First-principles data

compound & space group & experimental value & method & result \\
\hline
CsIn(SO4)2 & #147 & - & r2SCAN shifted to the HSE06 gap & n(0) 1.59; high-frequency relative permittivity 2.52; index of refraction n for 589 nm light 1.60; long-wavelength birefringence 0.017; birefringence value (Δn) at λ = 589 nm 0.018; Abbe number 71 \\
La3Ta2N5S2 & #139 & - & r2SCAN shifted to the HSE06 gap & n(0) 3.06; high-frequency relative permittivity 9.37; index of refraction n for 589 nm light 3.28; long-wavelength birefringence 0.300; birefringence value (Δn) at λ = 589 nm 0.151; threshold energy for direct absorption of 1 per micrometer 1.23 eV \\
Cs5RbBi2 & #187 & - & r2SCAN+rVV10 shifted to the HSE06 gap & n(0) 2.77; high-frequency relative permittivity 7.68; index of refraction n for 589 nm light 2.75; long-wavelength birefringence 0.127; birefringence value (Δn) at λ = 589 nm 0.201; threshold energy for direct absorption of 1 per micrometer 0.66 eV \\
SnNbCl6 & #12 & - & r2SCAN+rVV10 shifted to the HSE06 gap & n(0) 2.39; high-frequency relative permittivity 5.71; index of refraction n for 589 nm light 1.96; long-wavelength birefringence 0.789; birefringence value (Δn) at λ = 589 nm 0.432; threshold energy for direct absorption of 1 per micrometer 1.26 eV \\
LiTl2SbO6 & R3 & - & r2SCAN shifted to the HSE06 gap & n(0) 2.18; high-frequency relative permittivity 4.76; index of refraction n for 589 nm light 2.33; long-wavelength birefringence 0.114; birefringence value (Δn) at λ = 589 nm 0.115; threshold energy for direct absorption of 1 per micrometer 2.59 eV \\
Cu2FeScO4 & #164 & - & r2SCAN+U shifted to the HSE06 gap & n(0) 2.42; high-frequency relative permittivity 5.84; index of refraction n for 589 nm light 2.88; long-wavelength birefringence 0.153; birefringence value (Δn) at λ = 589 nm 0.209; threshold energy for direct absorption of 1 per micrometer 2.03 eV \\
SrLaCoMnO6 & #8 & - & r2SCAN+U shifted to the HSE06 gap & n(0) 2.49; high-frequency relative permittivity 6.18; index of refraction n for 589 nm light 2.73; long-wavelength birefringence 0.227; birefringence value (Δn) at λ = 589 nm 0.383; threshold energy for direct absorption of 1 per micrometer 2.56 eV \\
Cs2RbCo(CN)6 & #14 & - & r2SCAN shifted to the HSE06 gap & n(0) 1.56; high-frequency relative permittivity 2.44; index of refraction n for 589 nm light 1.58; long-wavelength birefringence 0.008; birefringence value (Δn) at λ = 589 nm 0.008; Abbe number 53 \\
RaRe2O8 & P-3m1 & - & r2SCAN+rVV10 shifted to the HSE06 gap & n(0) 1.88; high-frequency relative permittivity 3.52; index of refraction n for 589 nm light 1.92; long-wavelength birefringence 0.002; birefringence value (Δn) at λ = 589 nm 0.001; Abbe number 31 \\
AgCu2F8 & I222 & - & r2SCAN shifted to the HSE06 gap & n(0) 2.06; high-frequency relative permittivity 4.25; index of refraction n for 589 nm light 2.54; long-wavelength birefringence 0.398; birefringence value (Δn) at λ = 589 nm 0.941; threshold energy for direct absorption of 1 per micrometer 2.21 eV \\
Tl2MgNpSe4 & #10 & - & r2SCAN+rVV10 shifted to the HSE06 gap & n(0) 2.84; high-frequency relative permittivity 8.08; index of refraction n for 589 nm light 3.34; long-wavelength birefringence 0.211; birefringence value (Δn) at λ = 589 nm 0.348; threshold energy for direct absorption of 1 per micrometer 1.84 eV \\
PdGeF6 & #163 & - & r2SCAN shifted to the HSE06 gap & n(0) 1.57; high-frequency relative permittivity 2.47; index of refraction n for 589 nm light 1.59; long-wavelength birefringence 0.017; birefringence value (Δn) at λ = 589 nm 0.021; Abbe number 46 \\
ScAlCr2S6 & #146 & - & r2SCAN shifted to the HSE06 gap & n(0) 2.91; high-frequency relative permittivity 8.47; index of refraction n for 589 nm light 3.67; long-wavelength birefringence 0.073; birefringence value (Δn) at λ = 589 nm 0.017; threshold energy for direct absorption of 1 per micrometer 2.01 eV \\
Cs2NaVBr6 & #225 & - & r2SCAN+U+rVV10 shifted to the HSE06 gap & n(0) 1.85; high-frequency relative permittivity 3.41; index of refraction n for 589 nm light 1.91; threshold energy for direct absorption of 1 per micrometer 2.70 eV; theoretical energy difference ΔE (absorption onset minus band gap) 0.06 eV; threshold energy for direct absorption of 10 per micrometer 4.41 eV \\
Cs3Bi & Fm-3m & - & r2SCAN+rVV10 shifted to the HSE06 gap & n(0) 2.82; high-frequency relative permittivity 7.93; index of refraction n for 589 nm light 3.50; threshold energy for direct absorption of 1 per micrometer 1.43 eV; theoretical energy difference ΔE (absorption onset minus band gap) 0.47 eV; threshold energy for direct absorption of 10 per micrometer 1.76 eV \\
NbP2S6 & #1 & - & r2SCAN+rVV10 shifted to the HSE06 gap & n(0) 2.79; high-frequency relative permittivity 7.78; index of refraction n for 589 nm light 2.87; long-wavelength birefringence 0.344; birefringence value (Δn) at λ = 589 nm 0.415; threshold energy for direct absorption of 1 per micrometer 1.34 eV \\
MgCdS2 & R-3m & - & r2SCAN shifted to the HSE06 gap & n(0) 2.44; high-frequency relative permittivity 5.94; index of refraction n for 589 nm light 2.55; long-wavelength birefringence 0.027; birefringence value (Δn) at λ = 589 nm 0.033; threshold energy for direct absorption of 1 per micrometer 3.73 eV \\
NaBaTbCl6 & #163 & - & r2SCAN+rVV10 shifted to the HSE06 gap & n(0) 1.66; high-frequency relative permittivity 2.77; index of refraction n for 589 nm light 1.69; long-wavelength birefringence 0.006; birefringence value (Δn) at λ = 589 nm 0.006; Abbe number 43 \\
SiO2 & #12 & SiO2 (quartz, P3121): refractive index = 1.553 (at 589.3 nm, 293 K), size of the birefringence = 0.009 (approximate value); SiO2 (α-quartz, P3121): electronic permittivity = 2.4 & r2SCAN shifted to the HSE06 gap & n(0) 1.38; high-frequency relative permittivity 1.90; index of refraction n for 589 nm light 1.38; long-wavelength birefringence 0.001; birefringence value (Δn) at λ = 589 nm 0.001; Abbe number 87 \\
Sr2Bi2O5 & #11 & - & r2SCAN shifted to the HSE06 gap & n(0) 2.06; high-frequency relative permittivity 4.25; index of refraction n for 589 nm light 2.15; long-wavelength birefringence 0.066; birefringence value (Δn) at λ = 589 nm 0.129; Abbe number 14 \\
ErPO4 & #141 & refractive index = 1.676 (at 589 nm, in the basal plane) & r2SCAN shifted to the HSE06 gap & n(0) 1.73; high-frequency relative permittivity 3.00; index of refraction n for 589 nm light 1.75; long-wavelength birefringence 0.070; birefringence value (Δn) at λ = 589 nm 0.072; Abbe number 76 \\
La3BiO7 & #63 & - & r2SCAN shifted to the HSE06 gap & n(0) 2.07; high-frequency relative permittivity 4.31; index of refraction n for 589 nm light 2.15; long-wavelength birefringence 0.015; birefringence value (Δn) at λ = 589 nm 0.012; Abbe number 18 \\
Li4(OH)3Cl & #11 & - & r2SCAN shifted to the HSE06 gap & n(0) 1.49; high-frequency relative permittivity 2.23; index of refraction n for 589 nm light 1.50; long-wavelength birefringence 0.010; birefringence value (Δn) at λ = 589 nm 0.010; Abbe number 59 \\
Ba5Hf4S13 & I4/mmm & - & r2SCAN+rVV10 shifted to the HSE06 gap & n(0) 2.64; high-frequency relative permittivity 6.98; index of refraction n for 589 nm light 3.03; long-wavelength birefringence 0.011; birefringence value (Δn) at λ = 589 nm 0.028; threshold energy for direct absorption of 1 per micrometer 2.02 eV \\
MnV2TeO7 & #2 & - & r2SCAN+U shifted to the HSE06 gap & n(0) 2.13; high-frequency relative permittivity 4.53; index of refraction n for 589 nm light 2.23; long-wavelength birefringence 0.169; birefringence value (Δn) at λ = 589 nm 0.232; Abbe number 12 \\
CaMgTe2 & #166 & - & r2SCAN+rVV10 shifted to the HSE06 gap & n(0) 2.61; high-frequency relative permittivity 6.83; index of refraction n for 589 nm light 2.83; long-wavelength birefringence 0.015; birefringence value (Δn) at λ = 589 nm 0.025; threshold energy for direct absorption of 1 per micrometer 3.31 eV \\
BeICl & #12 & - & r2SCAN+rVV10 shifted to the HSE06 gap & n(0) 1.83; high-frequency relative permittivity 3.36; index of refraction n for 589 nm light 1.87; long-wavelength birefringence 0.130; birefringence value (Δn) at λ = 589 nm 0.145; Abbe number 35 \\
K2AmF6 & #71 & - & r2SCAN shifted to the HSE06 gap & n(0) 1.50; high-frequency relative permittivity 2.26; index of refraction n for 589 nm light 1.52; long-wavelength birefringence 0.057; birefringence value (Δn) at λ = 589 nm 0.061; Abbe number 57 \\
Rb2SnCl6 & #225 & refractive index = 1.665 (powder, at 589 nm, grain immersion in white light) & r2SCAN+rVV10 shifted to the HSE06 gap & n(0) 1.74; high-frequency relative permittivity 3.02; index of refraction n for 589 nm light 1.77; Abbe number 36; threshold energy for direct absorption of 1 per micrometer 4.28 eV; theoretical energy difference ΔE (absorption onset minus band gap) 0.49 eV \\
Li4ZnSe3 & #9 & - & r2SCAN shifted to the HSE06 gap & n(0) 2.16; high-frequency relative permittivity 4.65; index of refraction n for 589 nm light 2.26; long-wavelength birefringence 0.009; birefringence value (Δn) at λ = 589 nm 0.024; Abbe number 14 \\
Cs3La2SmS6 & #12 & - & r2SCAN+rVV10 shifted to the HSE06 gap & n(0) 2.15; high-frequency relative permittivity 4.63; index of refraction n for 589 nm light 2.25; long-wavelength birefringence 0.075; birefringence value (Δn) at λ = 589 nm 0.093; Abbe number 14 \\
PbCuScSe2S & Cmcm & - & r2SCAN shifted to the HSE06 gap with spin–orbit coupling & n(0) 3.29; high-frequency relative permittivity 10.8; index of refraction n for 589 nm light 4.11; long-wavelength birefringence 0.083; birefringence value (Δn) at λ = 589 nm 0.166; threshold energy for direct absorption of 1 per micrometer 2.17 eV \\